Calculated properties

Crystal; Symmetry; Case; experiment; Theory; Remark; Result
LiAg23S8F8; P1; -; -; evGW0; -; theoretical band gap E_g 1.77 eV
Sr4Ca3Co4Sn(PO4)8; No. 1; -; -; r2SCAN+U; -; heat of formation -2.72 eV/atom
cubic perovskite cesium calcium fluoride; -; -; bulk modulus = 50.9 GPa (from measured elastic constants); DFT-r2SCAN; -; bulk modulus 55 GPa
β-Ta; P42/mnm; dilute Co solute; -; DFT-PBEsol; -; "heat of solution of cobalt on the tantalum sublattice -0.41 eV; solution energy of Co on the Ta site at saturation 0.41 eV; misfit volume of substitutional cobalt on the tantalum sublattice -9.0 Å³"
spinel CdCr2O4; Fd-3m; -; volume = 11.34 Å³/atom (diffraction); r2SCAN+U; -; mean atomic volume 11.5 Å^3/atom
(010)-oriented orthorhombic perovskite lanthanum scandate surface; -; against: InP; -; HSE06, as a correction to r2SCAN+rVV10; -; "E_vac − E_VBM (HSE06) 5.23 eV; HSE06 electron affinity -0.63 eV"
Zr5Ge3C; P63/mcm; (21-30) surface; -; DFT-r2SCAN; -; surface formation energy 1.89 J/m^2
BaAl2Sb2O7; No. 155; -; -; G0W0 with the Bethe-Salpeter equation (from r2SCAN); estimated for the indirect exciton, with the direct one at 4.97 eV; theoretical E_g^opt (G0W0+BSE) 4.73 eV
manganese indium nitride (Mn3InN); No. 221; (110) surface; -; DFT-PBEsol; -; surface formation energy 1.97 J/m^2
cation-ordered wurtzite Zn3WN4; -; -; -; G0W0 from r2SCAN (with r2SCAN's spin-orbit coupling added); -; "theoretical lowest direct energy gap at the G0W0 level including spin–orbit interaction 4.05 eV; theoretical difference between the direct and fundamental band gaps (G0W0+SOC) 0.25 eV"
FePt2Cu intermetallic; No. 139; (112) surface; -; DFT-r2SCAN; -; surface formation energy 1.86 J/m^2
(102)-oriented ordered Ga0.25Al0.75As surface; No. 121; -; -; RPBE; -; ΔE_H (RPBE) 0.78 eV